Computed values

Crystal  Symmetry  System  experimental value  Method  Calculated electronic band gap [eV]
NaLiBe2Sb2  P-3m1, trigonal  -  -  DD-RSH-CAM  1.4
AlB4N5  I-4, tetragonal  at 4 gigapascals  -  GFN1-xTB (tight binding)  4.9
Mo3WN2  Pmm2, orthorhombic  +2% axial strain in the [001] direction  -  LDA (VWN)  0.0
CdGa2Te2Se2  C2, monoclinic  -  -  MVS  2.3
La4Se3SCl4  Pm  +1.2% biaxial strain in the (001) plane  -  DFT-PBEsol  1.2
Ta2WSi6  C222  -  -  LDA (VWN)  0.0
As4Se5  P21/m, monoclinic  -  -  HSE06+D3(BJ)  1.7
HfIrSn  F-43m, cubic  -  -  DFT (LDA)  0.0
V2PdCu  P4/mmm, tetragonal  constrained to the V2NiCu lattice  -  DFT (LDA)  0.0
Cs3Au3P2  R-3m, rhombohedral  -  -  DFT-HSE06  1.8
Cd2BaP2  I4/mmm, tetragonal  -  Cd2BaP2 (P-3m1): band gap = 1.46 eV (powder, photoluminescence)  DFT-HSE06  0.7
Cd5SeTe4  R3m  -2% biaxial strain in the (0001) plane  unstrained Cd5SeTe4 (alloy, F-43m): band gap = 1.43 eV (photoluminescence)  DFT-PBEsol  0.3
Hf5ScRu4Ga2  I4/mmm  -  -  r2SCAN+D3(BJ)  0.0
Bi2Se2IBr  Pm, monoclinic  +2.4% axial strain in the [001] direction  -  HSE06+D3  1.9
BaPdCuGa  R3m, rhombohedral  +3% (0001) biaxial strain, out-of-plane dimension fixed  -  AM05  0.0
Ti3S3Se2Te  Cm, monoclinic  -  -  HSE06+D3(BJ)  0.0
Hf2ZrPt3Ni3Zn3  Imm2, orthorhombic  -  -  DFT-HSE06  0.0
BeZn2Se3  Imm2, orthorhombic  constrained to the BeZn2S3 lattice  -  GLLB-SC  3.8
SrCu2SiS4  I-42m, tetragonal  -  SrCu2SiS4 (P3121): band gap = 3.04 eV (powder, 295 K, diffuse reflectance)  HISS  3.1
MgPt5P  P4/mmm, tetragonal  -  -  DFT-HSE06  0.0
orthorhombic magnesium silicon nitride  Pna21, orthorhombic  +2.4% axial strain in the [100] direction  unstrained MgSiN2 (wurtzite-type superstructure, orthorhombic, Pna21): band gap = 5.6 eV (powder, X-ray absorption and emission spectroscopy)  DFT-HSE06  5.4
Re6AlGe  Pm-3  -  -  DFT-HSE06  0.0
MgSc2Zn  Cmmm  -  -  r2SCAN+SOC  0.0
Be4TeO3  Amm2, orthorhombic  -  -  SOGGA11-X  2.2